Within r²SCAN+U+rVV10, CsVBr3 (P6_3/mmc) is found to have a ρ of 4.54 g/cc and a decomposition energy (negative if stable) of -68 meV/atom.
Within HSE06 hybrid DFT, Hg3Ta2F12 (C2/m) is found to have a calculated direct band gap of 3.94 eV, a bandgap calculated with spin–orbit coupling (SOC) of 3.90 eV, a ρ of 4.61 g/cc and a decomposition energy (negative if stable) of 9 meV/atom.
Within a constant relaxation time in LDA with spin-orbit coupling, Sb4Te2Se (R-3m) (temperature: 300) is found to have a thermopower of the undoped material at room temperature of 10 uV/K.
Within r2SCAN meta-GGA, AcSiH (Cmcm) is found to have a ρ of 6.96 g/cc, a decomposition energy (negative if stable) of -82 meV/atom, an energy of cohesion of 4.25 eV atom⁻¹ and a DOS(EF) of 0.18 per eV per atom.
Sr2PtH4 (I4/mmm) was studied in DFT (PBEsol), where its net magnetization equals 0.00 μB per atom.
Within r²SCAN+rVV10, alpha-GeTe (R3m) is found to have a volume per atom of 27.2 A^3/atom. In the lab, GeTe (Fm-3m) shows a volume of 27.16 Å³/atom (diffraction).
CaGaSi (P-6m2) was studied in r²SCAN+rVV10, where its volume per atom equals 21.2 A^3/atom.
ScInS2Cl2 (Pmmn) was studied in r2SCAN meta-GGA, where its ρ equals 3.31 g/cc, its decomposition energy (negative if stable) equals 44 meV/atom and its energy of cohesion equals 4.16 eV atom⁻¹.
Th2Al2C3 (C2/m) was studied in DFT (PBEsol), where its majority-minus-minority spin polarisation of the current equals 0.0 %.
TlInCl2 (Pmma) was studied in r²SCAN+rVV10, where its volume per atom equals 28.9 A^3/atom.
PbBiO2Cl (I4mm) was studied in r2SCAN meta-GGA, where its calculated bandgap energy equals 2.34 eV. Experiment gives PbBiO2Cl (alloy, I4/mmm) a band gap of 2.55 eV (optical absorption edge).
Within r2SCAN meta-GGA, Ca2CdWO6 (R3) is found to have a volume per atom of 13.1 A^3/atom.
InSbS2 (P1) was studied in r2SCAN meta-GGA, where its formation energy per atom equals -0.32 eV atom⁻¹.
Within r2SCAN meta-GGA, Ca2ThS3 (P4/nmm) is found to have a lowest principal plasma energy of 1.12 eV, an integrated solar absorptance A_sol of an optically flat surface of 62 % and a luminous transmittance in daylight (200 nm film) of 2 %.
NbPd2 (Immm) was studied in r²SCAN+rVV10, where its average C_abs/V of a small sphere in water (λ = 700–1350 nm) equals 4.5 μm² per μm³ and its average C_abs/V of a small sphere in water (λ = 400–700 nm) equals 11.0 μm² per μm³.
Within DFT (PBEsol), Ir3AgZn2Al2 (P4/mmm) is found to have an intrinsic resistivity at 300 K of 6.2 micro-ohm cm.